First-principles data

Q: What does PBEsol give for the (11-20) surface of delafossite CuGaO2 (R-3m) (5.9 Å film)?
A: The calculated smallest direct gap is 0.748 eV.
Experimentally, bulk CuGaO2 (Pna21) has a band gap of 1.47 eV (powder, diffuse reflectance absorption edge).